Crystal, Space group, System, measured, Theory, Volume per atom [Å3/atom]
Ge2In2Te5, "P-3m1, #164", -, -, rev-vdW-DF2, 29.5
Co2AgAl3, "Cm, #8", at 3 GPa, -, GGA-PBEsol, 13.0
HfNb4N5, "I4/m, #87", -, -, PET-OMAD-S (machine-learned potential), 10.8
Sn2SSe, R-3m, -, -, PET-OMAD-S (machine-learned potential), 24.9
TaWC2, "R-3m, #166", +0.8% uniaxial strain parallel to [1-100], -, GGA-PBEsol, 10.6
RuCoSi4, R-3m, -, -, GGA-PBE, 14.0
Fe3Co2Ni, "P4/mmm, #123", -, -, EAM (force field), 11.4
MgZn2O3, "P3m1, #156", -, -, DFT-LDA, 11.4
W2Nb2SeTe7, "Pm, #6", -, -, optB88-vdW, 26.6
NiSi2, Fm-3m, -1.2% uniaxial strain along [001], unstrained NiSi2 (Fm-3m): volume 13.17 Å³/atom (diffraction), RPBE, 13.6
PdAu7, "Cmmm, #65", -2% uniaxial strain parallel to [100], -, PET-OMAD-S (machine-learned potential), 16.5
ordered Cs0.5Li1.5S, "P-3m1, #164", (0001)-plane biaxial strain: +1%, -, PW91, 34.1